Simulation summary

compound & symmetry & system & functional & remark & result & experiment \\
\hline
wurtzite lithium fluoride & - & biaxially strained by +1% in the (112̄0) plane & GGA-PBEsol & - & atomic volume 10.1 A^3/atom & unstrained LiF (Fm-3m): volume 8.17 Å³/atom (diffraction) \\
anatase hafnium(IV) oxide & I4₁/amd & - & SCAN & doubtful & orientationally averaged effective hole mass (harmonic average) 1.080 m0 & - \\
hexagonal ThIr₅ & P6/mmm & - & MACE-MPA-0 (machine-learned potential) & - & formation energy -0.41 eV per atom & - \\
Rb2AuMnCl6 & P-3m1 & - & GGA-PBE & - & formation energy -1.20 eV per atom & - \\
trigonal ordered Sn₀.₅Ge₀.₅ & P3m1 & biaxially strained by -2% in the (0001) plane & PET-OMAD-S (machine-learned potential) & - & ΔE vs. the undeformed cell 6.418 meV/atom; mean in-plane stress (negative in compression) -1.875 GPa & - \\
cubic Cu₂NiAl & Fm3̄m & - & MACE-MPA-0 (machine-learned potential) & - & formation energy -0.23 eV per atom & - \\
GeSb₂STe₃ & - & isolated sheet, -1.5% in-plane uniaxial strain perpendicular to the shortest lattice vector & GGA-PBE & doubtful & electron affinity 4.44 eV & - \\
cubic LiBaLaTeO₆ & F4̄3m & - & GGA-PBE & doubtful & orientationally averaged effective hole mass (harmonic average) 1.280 m0 & - \\